Calculated properties

crystal	space group	system	measured	functional	remark	volume [Å³ per atom]
ordered BeCd₀.₅Zn₁.₅Se₃	P3m1	-	-	PET-OMat-S (machine-learned potential)	-	22.4
ordered Sn₂.₅Si₁.₅C	R3m	-	-	PBEsol	-	19.9
RuNi2Cu	P-6m2	-1.5% uniaxial strain along [1-100]	-	r2SCAN	-	11.6
Cd3In3P3Se2S	Cm	at 1 GPa	-	r2SCAN	-	26.2
Y2ScInN4	P4/mmm	+3% biaxial strain in the (001) plane	-	r2SCAN	-	14.0
In₂Al₄AsP₃Sb₂	C2	-	-	HSE06	-	25.2
RhPt5	Cmmm	-	-	PBEsol	-	14.8
ordered Sn₀.₁Si₀.₃Ge₀.₆	Cm	external pressure of 4 GPa	-	PET-OMat-S (machine-learned potential)	-	22.5
TaSi₂ (tantalum disilicide)	Cmcm	-	TaSi2 (P6422): volume 14.47 Å³/atom (diffraction)	PET-OMAD-S (machine-learned potential)	doubtful: it relaxed to a cell whose proportions differ from the given one's by over 8%	14.6
zincblende zinc telluride	-	-	volume 28.22 Å³/atom (diffraction)	OFR2	-	27.8
La2PbTiO6	R-3	-	-	r2SCAN	-	15.0
ordered In₀.₂Ga₀.₈Sb	R3m	(0001)-plane biaxial strain: +2.4%	-	r2SCAN	-	31.2
CuTa₂Sb₃	P4̄m2	-	-	r2SCAN	-	19.7
MgCu2GeTe4	I-42m	at 8 GPa	-	MS2	-	24.8
ordered Ga₀.₅Al₀.₅BN₂	R3m	external pressure of 3 GPa	-	PBEsol	-	8.3
SrAl₂P₂	P6₃/mmc	-	-	PBEsol+D3	-	22.1
ordered GaP₀.₈Sb₀.₂	I4̄m2	-	-	PBEsol	-	21.6
BeS (beryllium sulfide)	P3̄m1	(0001)-plane biaxial strain: -2%	-	rVV10	-	15.4
GeSbTe₃	P2₁/m	external pressure of 2 GPa	-	r2SCAN+rVV10	-	28.8
Zr₃PdPt₂Zn₃In₃	Imm2	external pressure of 5 GPa	-	PET-OMAD-S (machine-learned potential)	-	16.9
Fr₂AgAsCl₆	Fm3̄m	(001)-plane biaxial strain: +1.2%	-	PET-MAD-S 1.6+D3(BJ) (machine-learned potential)	-	28.2
MoCuAl2	P4/mmm	-	-	PET-OMat-S (machine-learned potential)	-	14.1
LaAg₂InO₄	P3̄m1	-	-	r2SCAN+D3(BJ)-ATM	-	17.1
RbIrTe₂	P3̄m1	-	-	PET-OMAD-S (machine-learned potential)	-	29.0
YAgSe₂	C2/m	(010)-plane biaxial strain: +0.5%	-	r2SCAN	-	26.4
SbRh₃	Pm3̄m	-	-	r2SCAN	-	15.1
CoInO₄	P2₁/c	-	-	PBEsol	-	10.5
SrMg₂As₂O₈	R3̄	-	-	r2SCAN+D3(BJ)	-	11.9
ordered Ba₀.₅Sr₀.₅Cl₂	R3̄m	-	-	HSE12	-	30.7
Cu₂Ag₂Al	I4/mmm	-	-	HSE06	-	14.8
CuBO₂	I4̄2d	-	-	HSE06	-	8.0
Pd₂AgAs	Fm3̄m	-	-	PBEsol	-	15.4